Computed values

Task: estimate the MACE-MPA-0 (machine-learned potential) result for Sr2ZrTiO6 (Amm2).
Answer: heat of formation -3.31 eV/atom

Q: What does MACE-MPA-0 (machine-learned potential) give for Ag5PS4 (Cmc21)?
A: The mean atomic volume is 22.6 Å^3/atom.

Task: estimate the Vashishta (force field) result for SiO2 (P6322) (-1.2% biaxial strain in the (10-10) plane).
Answer: mean atomic volume 14.9 Å^3/atom
Measurements on unstrained SiO2 (P3121) find a volume of 12.56 Å³/atom (diffraction).

Q: What does MACE-MPA-0 (machine-learned potential) give for YGa2Al3N6 (Cm) (remark: without LO-TO splitting)?
A: The top zone-centre optical mode is 776 cm⁻¹.

Task: estimate the GGA-PBE result for rock-salt ZrN.
Answer: mass density 7.197 g/cc and unit-cell parameter a 4.596 angstrom
In the lab, it shows a density of 7.32 g/cm³ (theoretical density) and a = 4.56 Å (NaCl type).

Task: estimate the LDA result for PbSnSSe (P4/mmm) (uniaxial strain ∥ [110]: +2%) (remark: without LO-TO splitting).
Answer: top zone-centre optical mode 119 cm⁻¹

Q: What does GGA-PBEsol give for Hg2SSe (P3m1)?
A: The unit-cell parameter a is 4.252 angstrom, the c lattice constant is 6.963 angstrom, the mass density is 7.803 g/cc and the mean distance to the closest neighbouring atom is 2.579 angstrom.

Q: What does HSE06 give for ordered GeSe0.5Te0.5 (P3m1)?
A: The calculated bandgap is 0.60 eV.

Task: estimate the GGA-PBEsol result for SrCaFeNbO6 (F-43m) (remark: doubtful: the run may have ended in a false, metastable or unconverged electronic or spin state).
Answer: net spin moment 0.33 μB/atom

Q: What does GGA-PBE give for InS (Pnma) (remark: doubtful)?
A: The D(E_F) is 0.172 states/eV per atom.

Q: What does GGA-PBE give for A-La2O3 (uniaxial strain ∥ [1-100]: -2%)?
A: The mean atomic volume is 16.6 Å^3/atom.
In experiments on unstrained La2O3 (Ia-3), the volume is 18.62 Å³/atom (diffraction).

Task: estimate the HSE06@PBE result for InGa2AlO6 (Cm) (at p = 9 GPa).
Answer: calculated bandgap 3.98 eV

Q: What does GGA-PBE give for wurtzite InBi (at the lattice parameters of InSb) (remark: without LO-TO splitting)?
A: The top zone-centre optical mode is 156 cm⁻¹.

Q: What does bond-order (force field) give for ordered CdSe0.5Te0.5 (P3m1) (+3% (0001) biaxial strain) (remark: without LO-TO splitting)?
A: The top zone-centre optical mode is 206 cm⁻¹.

Task: estimate the GGA-PBE result for ordered W0.5Mo0.5Se3 (Cmmm).
Answer: mass density 4.766 g/cc, mean distance to the closest neighbouring atom 2.466 angstrom, unit-cell parameter a 9.606 angstrom, lattice parameter b 16.66 angstrom, c lattice constant 9.843 angstrom and average of the 2 shortest interatomic distances from the Se site 2.481 angstrom

Task: estimate the GGA-PBEsol result for wurtzite AlSb (P63mc).
Answer: mass density 4.212 g/cc, mean distance to the closest neighbouring atom 2.668 angstrom, unit-cell parameter a 4.349 angstrom, c lattice constant 7.162 angstrom and smallest separation between any aluminum atom and another atom 2.668 angstrom
Measurements on AlSb (F-43m) find a density of 4.26 g/cm³ (300 K).

Q: What does TPSS give for Bi-IV (Cmce)?
A: The electronic density of states near the Fermi level (within about 0.2 eV) is 0.556 states/eV per atom.

Task: estimate the GGA-PBEsol result for Li2LuInO4 (I-4m2).
Answer: bulk modulus B 102 GPa

Task: estimate the GGA-PBE result for LiSrN (P42/mmc).
Answer: unit-cell parameter a 3.931 angstrom, c lattice constant 7.100 angstrom, mass density 3.286 g/cc and mean distance to the closest neighbouring atom 2.193 angstrom
In experiments on LiSrN (P42/mmc), a = 3.924, c = 7.085 Å.

Q: What does GGA-PBE give for a two-dimensional crystal of GaS (uniaxial strain of +6% in the sheet plane, transverse to the shortest primitive vector, no Poisson relaxation)?
A: The valence band maximum below the vacuum level is 6.13 eV.

Task: estimate the GGA-PBEsol result for GeSiCSn (Pmm2).
Answer: electronic density of states near the Fermi level (within about 0.2 eV) 0.267 states/eV per atom and ⟨v_F⟩ 8.361 10⁵ m/s

Task: estimate the r²SCAN result for ordered Sn0.75Si0.25C (P-43m).
Answer: heat of formation 0.50 eV/atom

Q: What does GGA-PBEsol give for HfCo2PdSi4 (Pm)?
A: The electronic density of states near the Fermi level (within about 0.2 eV) is 0.448 states/eV per atom.

Task: estimate the GW (G0W0@PBE) result for 4H-Si (+3% (11-20) biaxial strain).
Answer: calculated lowest direct bandgap 1.642 eV
Measurements on unstrained Si (phase not stated) find a smallest direct gap of 3.4 eV (4.2 K, at the Γ point).